Computed values

PET-MAD-S 1.6 (machine-learned potential) predicts that trigonal Hg2AsI in P3m1 has a second-order elastic constant C44 of 2.47 GPa and a Hill-averaged Poisson ratio of 0.373.
MACE-MPA-0 (machine-learned potential) gives tetragonal SnTiBa2O6 in P4/mmm a second-order elastic constant C44 of 92.23 GPa.
MACE-MPA-0 (machine-learned potential) predicts that rhombohedral CdSnO3 (cadmium metastannate) in R32 has a second-order elastic constant C44 of 45.94 GPa, a Hill-averaged Poisson ratio of 0.346, a polycrystalline longitudinal sound velocity of 5.389 km/s, a transverse wave speed cT in a polycrystalline solid of 2.612 km/s and an elastic-constant Debye temperature TD of 368.2 K. As measured, CdSnO3 (perovskite structure, Pnma) has a longitudinal speed of sound of 6.33 km/s (polycrystal) and a transverse speed of sound of 3.38 km/s (polycrystal).
PET-OMat-S (machine-learned potential) gives rhombohedral Hf2CSi in R-3m a second-order elastic constant C44 of 66.59 GPa, a Hill-averaged Poisson ratio of 0.315, a polycrystalline longitudinal sound velocity of 4.874 km/s, a transverse wave speed cT in a polycrystalline solid of 2.535 km/s and an elastic-constant Debye temperature TD of 337.6 K.
PBEsol predicts that cubic KSnF3 (potassium trifluorostannate(II)) in Pm-3m has a second-order elastic constant C44 of 6.33 GPa, a Hill-averaged Poisson ratio of 0.363, a polycrystalline longitudinal sound velocity of 4.295 km/s, a transverse wave speed cT in a polycrystalline solid of 1.991 km/s and an elastic-constant Debye temperature TD of 245.5 K.
PET-OMat-S (machine-learned potential) predicts that tetragonal Sn2CdCa in P4/mmm has a second-order elastic constant C44 of 14.88 GPa, a Hill-averaged Poisson ratio of 0.294, a polycrystalline longitudinal sound velocity of 3.300 km/s, a transverse wave speed cT in a polycrystalline solid of 1.783 km/s and an elastic-constant Debye temperature TD of 199.3 K.
SevenNet-0 (machine-learned potential) predicts that trigonal Mo7VN8 in P3m1 has a second-order elastic constant C44 of 128.2 GPa, a Hill-averaged Poisson ratio of 0.336, a polycrystalline longitudinal sound velocity of 7.795 km/s, a transverse wave speed cT in a polycrystalline solid of 3.872 km/s and an elastic-constant Debye temperature TD of 598.4 K.
PBEsol predicts that tetragonal ordered SnSe0.2Te0.8 in I4/mmm has a second-order elastic constant C44 of 15.46 GPa, a Hill-averaged Poisson ratio of 0.252, a polycrystalline longitudinal sound velocity of 3.643 km/s, a transverse wave speed cT in a polycrystalline solid of 2.096 km/s and an elastic-constant Debye temperature TD of 222.7 K.
PET-OMAD-S (machine-learned potential) gives Ag6ZnTl in P4/mmm a second-order elastic constant C44 of 33.54 GPa.
MACE-MPA-0 (machine-learned potential) predicts that trigonal ordered In0.25Sc0.5Al0.25N in P3m1 has a second-order elastic constant C44 of 61.55 GPa.
SevenNet-l3i5+D3(BJ) (machine-learned potential) predicts that tetragonal ordered Ca0.5Ba0.5HfO3 in P4/mmm has a second-order elastic constant C44 of 65.01 GPa, a Hill-averaged Poisson ratio of 0.271, a polycrystalline longitudinal sound velocity of 6.221 km/s, a transverse wave speed cT in a polycrystalline solid of 3.488 km/s and an elastic-constant Debye temperature TD of 478.4 K.
SevenNet-0 (machine-learned potential) predicts that AlIn2GaO6 in R3 has a second-order elastic constant C44 of 61.65 GPa, a Hill-averaged Poisson ratio of 0.328, a polycrystalline longitudinal sound velocity of 6.550 km/s, a transverse wave speed cT in a polycrystalline solid of 3.315 km/s and an elastic-constant Debye temperature TD of 493.6 K.
r2SCAN+D3(BJ) gives B2 HgLi a second-order elastic constant C44 of 33.86 GPa, a Hill-averaged Poisson ratio of 0.270, a polycrystalline longitudinal sound velocity of 2.673 km/s, a transverse wave speed cT in a polycrystalline solid of 1.499 km/s and an elastic-constant Debye temperature TD of 191.7 K.
PET-MAD-S 1.6 (machine-learned potential) predicts that tetragonal PbHfBa2O6 in P4/mmm has a second-order elastic constant C44 of 78.57 GPa.
PET-OMat-S (machine-learned potential) gives rhombohedral Mo3TaN4 in R-3m a second-order elastic constant C44 of 132.1 GPa, a Hill-averaged Poisson ratio of 0.401, a polycrystalline longitudinal sound velocity of 6.190 km/s, a transverse wave speed cT in a polycrystalline solid of 2.520 km/s and an elastic-constant Debye temperature TD of 389.4 K.
PET-MAD-S 1.6 (machine-learned potential) gives trigonal In2YN3 in P-3m1 a second-order elastic constant C44 of 81.59 GPa, a Hill-averaged Poisson ratio of 0.259, a polycrystalline longitudinal sound velocity of 6.238 km/s, a transverse wave speed cT in a polycrystalline solid of 3.558 km/s and an elastic-constant Debye temperature TD of 498.4 K.
PBE predicts that cubic Mo (molybdenum) in Im-3m has a second-order elastic constant C44 of 103.4 GPa. In experiments on it, the C44 is 109.2 GPa (bcc, 298 K).
PBEsol predicts that cubic Au (gold) in Fm-3m has a second-order elastic constant C44 of 38.34 GPa, a Hill-averaged Poisson ratio of 0.430, a polycrystalline longitudinal sound velocity of 3.326 km/s, a transverse wave speed cT in a polycrystalline solid of 1.165 km/s and an elastic-constant Debye temperature TD of 152.6 K. In experiments on Au (Fm-3m), the C44 is 42.4 GPa (fcc, single crystal, 300 K), the Poisson's ratio is 0.42, the longitudinal speed of sound is 3240 m/s (293 K, hard-drawn), the transverse speed of sound is 1.2 km/s (polycrystal, 295 K) and the Debye temperature is 165 K (compiled low-temperature limit).
PBE predicts that B2 nickel monoaluminide in Pm-3m has a second-order elastic constant C44 of 117.7 GPa, a Hill-averaged Poisson ratio of 0.308, a polycrystalline longitudinal sound velocity of 6.522 km/s, a transverse wave speed cT in a polycrystalline solid of 3.436 km/s and an elastic-constant Debye temperature TD of 498.0 K. Experiment gives it a C44 of 112.1 GPa (B2) and a Poisson's ratio of 0.313 (polycrystal, 295 K).
PET-OMat-S (machine-learned potential) predicts that tetragonal AlCo2Y2As in P4mm has a second-order elastic constant C44 of 44.19 GPa.
PET-MAD-S 1.6 (machine-learned potential) gives trigonal Al5InAs2Sb4 in P3m1 a second-order elastic constant C44 of 25.58 GPa, a Hill-averaged Poisson ratio of 0.277, an empirically predicted hardness HV of 4.256 GPa, a polycrystalline longitudinal sound velocity of 4.580 km/s, a transverse wave speed cT in a polycrystalline solid of 2.545 km/s and an elastic-constant Debye temperature TD of 277.3 K.
PET-OMAD-S (machine-learned potential) gives tetragonal W2Hf2BaS6 in P4/mmm a second-order elastic constant C44 of 48.82 GPa.
PBEsol gives CuPt-type In0.5Ga0.5As a second-order elastic constant C44 of 28.72 GPa, a Hill-averaged Poisson ratio of 0.276, an empirically predicted hardness HV of 4.810 GPa, a polycrystalline longitudinal sound velocity of 4.346 km/s, a transverse wave speed cT in a polycrystalline solid of 2.417 km/s and an elastic-constant Debye temperature TD of 272.4 K.
PET-OMat-S (machine-learned potential) predicts that Ti2Ru2CN in I-4m2 has a second-order elastic constant C44 of 54.34 GPa.